Si2H6Se (P43212): theory against experiment

Volume. Calculations give 14.08 Å³/atom with r²SCAN+rVV10. Experiment gives 14.95 Å³/atom (diffraction).